Sr2PdGa3 (space group Pmm2) by DFT-PBEsol (remark: doubtful: it relaxed to a cell whose proportions differ from the given one's by over 8%) -> lowest optical phonon at the zone centre (negative if imaginary) 77.79 cm⁻¹, electron-phonon coupling constant λ 0.606, electrons' mean free path at 300 K 4.662 nm
tetragonal KAgSe (space group P4/nmm, #129), shear strain of +3.6% between the [001] and [110] directions by DD-r2SCANH -> calculated smallest direct gap 1.898 eV
tetragonal NbAg<sub>2</sub>Cu (space group P4/mmm, #123), at the lattice parameters of NbRu<sub>2</sub>Cu by DFT-r2SCAN -> magnetic moment 0.65 μB per atom
cubic ZnS, uniaxial strain ε = -1% along [001] by DFT-PBEsol -> calculated band gap 2.07 eV; vs lab value: unstrained ZnS (β, F-43m): band gap = 3.66 eV
monoclinic Ga<sub>3</sub>AlSb<sub>4</sub> (space group Cm, #8) by DFT-PBEsol -> lowest optical phonon at the zone centre (negative if imaginary) 36.44 cm⁻¹
RbLi2ScSb2 (space group P-3m1) by MACE-MPA-0 (machine-learned potential) -> volume 27.4 Å³ per atom
γ-GeTe by DFT (LDA) -> volume 26.4 Å³ per atom; vs lab value: GeTe (Fm-3m): volume = 27.16 Å³/atom (diffraction)
orthorhombic Cu<sub>2</sub>GeSSe<sub>2</sub> (space group Cmc2<sub>1</sub>, #36) by DFT-PBEsol (remark: doubtful: the gap is so narrow that the bands may be crossed or inverted) -> calculated smallest direct gap 0.109 eV
monoclinic HgBr<sub>3</sub> (space group C2, #5) by DD-r2SCANH -> calculated smallest direct gap 3.982 eV
MgNi2Al (space group P4/mmm) by HSE12s -> lowest optical phonon at the zone centre (negative if imaginary) 162.9 cm⁻¹
tetragonal Ni<sub>3</sub>Pd (space group I4/mmm, #139), at the lattice parameters of Pt<sub>3</sub>Pd by DFT-r2SCAN -> mean distance to the nearest neighbour 2.775 Å, mean distance from the Ni site to its 12 nearest neighbours 2.778 Å
Cr2Te3Se (space group P21) by SevenNet-0 (machine-learned potential) -> volume 23.0 Å³ per atom
rhombohedral LiScSn<sub>2</sub>O<sub>6</sub> (space group R3, #146) by ωB97X -> calculated smallest direct gap 9.396 eV
tetragonal Mg<sub>5</sub>CdZn<sub>4</sub>Sn<sub>2</sub> (space group I4/mmm, #139), (001) biaxial strain, ε = +1.6% by PET-OMat-S (machine-learned potential) -> volume 20.4 Å³ per atom
cubic Ba<sub>3</sub>Ca (space group Fm-3m, #225) by DFT-PBEsol -> resistivity times mean free path, ρλ (in the basal plane) 24.29 10⁻¹⁶ Ω m², resistivity times mean free path, ρλ (along c) 24.33 10⁻¹⁶ Ω m²
AgLiZnTe2 (space group P3m1) by SevenNet-l3i5 (machine-learned potential) (remark: without LO-TO splitting) -> highest zone-center phonon 306 cm⁻¹
orthorhombic Bi<sub>2</sub>O<sub>2</sub>S (space group Pnnm, #58) by r2SCAN+D3(BJ)-ATM -> volume 17.7 Å³ per atom
Hg4STe3 (space group Cm) by DFT-HSE06 -> calculated band gap 0.00 eV
triclinic Sc<sub>4</sub>La<sub>3</sub>BiO<sub>12</sub> (space group P1, #1), (001) biaxial strain, ε = -1% by DFT-r2SCAN (remark: without LO-TO splitting) -> highest zone-center phonon 704 cm⁻¹
monoclinic Ti<sub>8</sub>LiPtCu<sub>2</sub> (space group C2/m, #12) by r2SCAN+SOC -> volume 15.5 Å³ per atom
orthorhombic ZrNb<sub>3</sub>C<sub>4</sub> (space group Pmmm, #47) by DFT-PBEsol -> bulk modulus 298 GPa
trigonal B<sub>3</sub>AlAsSb<sub>3</sub> (space group P3m1, #156) by DFT-r2SCAN -> density 5.342 g/cm³, mean distance to the nearest neighbour 2.265 Å, lattice constant a 3.743 Å, lattice constant c 12.80 Å, mean distance from the B site to its 4 nearest neighbours 2.265 Å
tetragonal FeAu<sub>2</sub>Rh (space group I-4m2, #119), pressurized to 4 GPa by PBEsol+DMFT -> calculated band gap 0.00 eV
tetragonal Li<sub>2</sub>InGaSe<sub>4</sub> (space group I-4, #82), pressurized to 4.5 GPa by DFT-r2SCAN -> lowest optical phonon at the zone centre (negative if imaginary) 61.21 cm⁻¹, mean electronic relative permittivity 5.495, long-wavelength refractive index (mean over directions) 2.344, birefringence (extraordinary less ordinary index) 0.058